Computed values

Mo5Ni2 (C2/m, #12)
functional: DFT (PBEsol)
remark: without LO-TO splitting
highest zone-center phonon frequency: 261 cm-1

Ir7Ni (Fm-3m, #225)
functional: PET-OMat-S (machine-learned potential)
remark: without LO-TO splitting
highest zone-center phonon frequency: 203 cm-1

TaWCSi (R3m, #160)
functional: MACE-MPA-0 (machine-learned potential)
remark: without LO-TO splitting
highest zone-center phonon frequency: 444 cm-1

FeS2 (Pnnm, #58), with the lattice vectors of FeSe2
functional: DFT (PBEsol)
remark: without LO-TO splitting
highest zone-center phonon frequency: 357 cm-1
experimental value: unstrained FeS2 (pyrite, cubic, Pa-3): highest zone-centre phonon 430 cm⁻¹ (single crystal, 300 K, micro-Raman)

Al4BiAs2 (P1)
functional: PET-OMat-S (machine-learned potential)
remark: without LO-TO splitting
highest zone-center phonon frequency: 361 cm-1

Ba2PtCuAl4 (Amm2, #38)
functional: SevenNet-l3i5 (machine-learned potential)
remark: without LO-TO splitting
highest zone-center phonon frequency: 299 cm-1

TiCr2Ga5 (I4/mmm)
functional: PET-OMat-S (machine-learned potential)
remark: not the ground state; without LO-TO splitting
highest zone-center phonon frequency: 247 cm-1

Sc4ZrAg5 (P4/mmm, #123)
functional: DFT (PBEsol)
remark: without LO-TO splitting
highest zone-center phonon frequency: 218 cm-1

TiSiO4 (Pmmm, #47), -1% isotropic strain within the (001) plane
functional: DFT (PBEsol)
remark: without LO-TO splitting
highest zone-center phonon frequency: 906 cm-1

Pb2Sn2MgCdTe6 (C2, #5)
functional: PET-OMAD-S (machine-learned potential)
remark: without LO-TO splitting
highest zone-center phonon frequency: 182 cm-1

half-Heusler MgCuSb (F-43m), -1.5% biaxial strain in the (001) plane
functional: PET-OMat-S (machine-learned potential)
remark: without LO-TO splitting
highest zone-center phonon frequency: 218 cm-1

Ta3GaC2 (P63/mmc, #194)
functional: PET-OMAD-S (machine-learned potential)
remark: without LO-TO splitting
highest zone-center phonon frequency: 654 cm-1

MnGe7SeTe7 (Cm, #8)
functional: PET-OMat-S (machine-learned potential)
remark: without LO-TO splitting
highest zone-center phonon frequency: 178 cm-1

PbHgZn2Te4 (P3m1)
functional: PET-MAD-S 1.6 (machine-learned potential)
remark: without LO-TO splitting
highest zone-center phonon frequency: 170 cm-1

BaSrSeTe (R3m)
functional: PET-MAD-S 1.6 (machine-learned potential)
remark: without LO-TO splitting
highest zone-center phonon frequency: 142 cm-1

CoPt6Ni (P4/mmm)
functional: DFT (PBEsol)
remark: without LO-TO splitting
highest zone-center phonon frequency: 212 cm-1